DFT results

## InAl3P4 in R3m
DFT (PBEsol) results
volume: 22 Å³ per atom

## BeHgS2 in R3m, +2.4% uniaxial strain along [0001]
DFT (PBEsol) results
volume: 19 Å³ per atom

## rhombohedral copper indium diselenide in R3̄m
DFT (PBEsol) results
volume: 26 Å³ per atom
lab value: CuInSe2 (I-42d): volume 24.30 Å³/atom (293 K, diffraction)

## trigonal NbTa₂ in P3̄m1
DFT (r2SCAN) results
volume: 18 Å³ per atom

## CsCl-type LaCd in Pm3̄m
DFT (LDA) results
volume: 28 Å³ per atom
lab value: volume 29.66 Å³/atom (diffraction)

## cubic LiCu₂Ge in Fm3̄m
DFT (LDA) results
volume: 12 Å³ per atom
lab value: volume 12.78 Å³/atom (diffraction)

## wurtzite ZnO in P63mc, -1% biaxial strain in the (0001) plane
AM05 results
volume: 12 Å³ per atom
lab value: unstrained ZnO (P63mc): volume 11.90 Å³/atom (293 K, diffraction)

## LaIn3 in Pm-3m
DFT (PBE) results
volume: 28 Å³ per atom

## tetragonal ZrVN in P4/nmm
DFT (r2SCAN) results
volume: 13 Å³ per atom

## Ta2WN3 in P-62m
DFT (r2SCAN) results
volume: 11 Å³ per atom

## shandite Ni₃Pb₂S₂
DFT (LDA) results
volume: 16 Å³ per atom
lab value: volume 17.51 Å³/atom (diffraction)

## 6H-SiC in P63mc, started as P63mc (form 2)
GFN1-xTB (tight binding) results
volume: 11 Å³ per atom
lab value: volume 10.36 Å³/atom (6-layer polytype, diffraction)

## L12 TaRh3 in Pm-3m
DFT (LDA) results
volume: 14 Å³ per atom
lab value: volume 14.38 Å³/atom (diffraction)

## CdAg in Pm-3m
DFT (PBEsol) results
volume: 18 Å³ per atom
lab value: volume 18.46 Å³/atom (diffraction)

## cubic magnesium stannide, under an applied pressure of 0.5 GPa
LAK results
volume: 26 Å³ per atom
lab value: Mg2Sn (Fm-3m) at ambient pressure: volume 25.80 Å³/atom (diffraction)

## cubic zinc telluride, -0.5% (001) biaxial strain
Stillinger-Weber (force field) results
volume: 28 Å³ per atom
lab value: unstrained ZnTe (F-43m): volume 28.22 Å³/atom (diffraction)